formula & symmetry & case & functional & remark & result & observed \\
\hline
tetragonal S2 Sn1 & I-42d & - & TASK & - & calculated E_g 3.24 eV & S2 Sn1 (2H polytype, hexagonal layered, P-3m1): band gap = 2.48 eV (single crystal, 0 K, FTIR optical absorption) \\
tetragonal Mn3 Rh1 Zr4 & P4/mmm & - & PET-OMat-S (machine-learned potential) & - & bulk modulus B_0 142 GPa & - \\
WIrCo2 & Amm2 & - & GGA-PBEsol & - & DOS within ~0.4 eV of E_F 0.789 states/eV per atom; spin polarisation near the Fermi level 0.10 %; maximum local spin moment 0.477 Bohr magnetons & - \\
tetragonal Ru1 Si2 & P4/mmm & - & rMS-RPBEl & - & DOS within ~0.4 eV of E_F 0.280 states/eV per atom & - \\
monoclinic P2 Ru2 S1 Se1 & Pc & 2:2 superlattice & HSE & - & calculated E_g 1.14 eV & - \\
AlCo2 & Fd-3m & - & MS1 & doubtful: it includes the strain energy of another functional's geometry & formation energy per atom -0.27 eV per atom & - \\
monoclinic La2 Nb1 O8 Ta1 & Cm & 2:2 superlattice & WC & doubtful: it includes the strain energy of another functional's geometry & formation energy per atom -3.33 eV per atom & - \\
La2AlFeO6 & Fm-3m & 1 + 1 superlattice & r²SCAN & doubtful: the result may owe much to the strain of another method's geometry & maximum local spin moment 4.074 Bohr magnetons & - \\
monoclinic Co1 Cr3 Nb1 Ta1 & P2/m & 1:1 superlattice & GGA-PBEsol & - & formation energy per atom -0.09 eV per atom & - \\
monoclinic Al1 Cu2 Ga1 N2 Sr2 & P21/m & 2:2 superlattice & PET-MAD-S 1.6 (machine-learned potential) & - & bulk modulus B_0 81 GPa & - \\
monoclinic In4 La1 Rh2 Y1 & C2/m & 2:2 superlattice & r²SCAN & - & average volume per atom 22.5 Å³ per atom & - \\
orthorhombic Ag1 Nb5 & Cmmm & - & r²SCAN & - & formation energy per atom 0.12 eV per atom & - \\
Ga1 In1 Se2 & - & isolated sheet, parallel bilayer, Se-on-Se stacking & HSE06+D3(BJ) & - & calculated E_g 2.06 eV & - \\
monoclinic wolframite ScNbO4 & - & - & r²SCANh & - & calculated E_g 4.94 eV & optical gap = 4.8 eV (from a fit with excitons, not a Tauc plot, at room temperature, by diffuse reflectance, on a powder) \\
tetragonal Fe1 Nb1 Zr1 & P4/mmm & 1:1 superlattice & PBEsol+SOC & - & net magnetization 0.09 μB/atom & - \\
tetragonal Al1 Co4 Fe2 Ga1 & P4/nmm & 2:2 superlattice & WC & - & net magnetization 1.24 μB/atom & - \\
tetragonal Au1 Rh1 Ta1 & I4mm & - & r²SCAN & - & DOS within ~0.4 eV of E_F 0.493 states/eV per atom & - \\
orthorhombic Ge1 O4 Zr1 & Cmmm & - & r²SCAN & - & hole effective mass (harmonic mean over directions) 1.709 m_0 & - \\
Nb5Cr & Cmmm & - & r²SCAN & - & DOS within ~0.4 eV of E_F 1.203 states/eV per atom & - \\
hexagonal Co1 Fe1 Ni2 Pt2 & P-6m2 & 2:2 superlattice & r²SCAN & - & DOS within ~0.4 eV of E_F 0.768 states/eV per atom; spin polarisation near the Fermi level -61.81 %; maximum local spin moment 3.293 Bohr magnetons & - \\
SrZnIn2Sn & I4mm & - & HSE & - & calculated E_g 0.00 eV & - \\
TaNi3Ga2 & P4/mmm & - & r²SCAN & - & average volume per atom 12.6 Å³ per atom & - \\
monoclinic Ge1 Hf1 Se8 Si1 Zr1 & P2 & 2:2 superlattice & GGA-PBEsol & - & calculated E_g 0.00 eV & - \\
orthorhombic Pd4 Si1 & Cmmm & - & LAK & - & reflectance at 589 nm 51.93 %; refractive index at 589 nm 2.622; extinction coefficient κ (λ = 589 nm) 2.950; refractive index at 193 nm 1.200; extinction coefficient κ (λ = 193 nm) 1.579 & - \\
Hf2CdC & Cmcm & - & PET-OMat-S (machine-learned potential) & - & bulk modulus B_0 119 GPa & - \\
hexagonal P1 Rb1 Zn1 & P63/mmc & - & optB88-vdW & - & elastic stiffness constant C33 51.41 GPa; elastic stiffness constant C44 15.49 GPa; Hill-averaged Poisson ratio 0.212; longitudinal sound speed in the polycrystalline material 4.181 km s⁻¹; polycrystalline transverse sound velocity 2.527 km s⁻¹; Debye temperature from elastic wave velocities 278.3 K & - \\
CdI2-type GeI2 & - & - & rev-vdW-DF2 & - & average volume per atom 35.9 Å³ per atom & GeI2 (P-6m2): volume = 32.94 Å³/atom (diffraction) \\
Ta4W2TiAl & P4/mmm & 1 + 1 superlattice & PET-OMat-S (machine-learned potential) & - & average volume per atom 17.2 Å³ per atom & - \\
AlB2-type WB2 & P6/mmm & - & TASK & - & DOS within ~0.4 eV of E_F 0.409 states/eV per atom & - \\
Y2Pt2NiPdIn2 & P3m1 & 1 + 1 superlattice & GGA-PBEsol & - & formation energy per atom -0.81 eV per atom & - \\
Mn1 Se1 Te1 & - & isolated sheet, parallel-stacked bilayer, Se on top of Mn & r²SCAN+rVV10 & doubtful & work function φ 4.82 eV & - \\
tetragonal Cl5 K2 Ti1 & P4/mmm & - & rMS-RPBEl & - & DOS within ~0.4 eV of E_F 0.254 states/eV per atom; spin polarisation near the Fermi level 100 %; maximum local spin moment 0.883 Bohr magnetons & - \\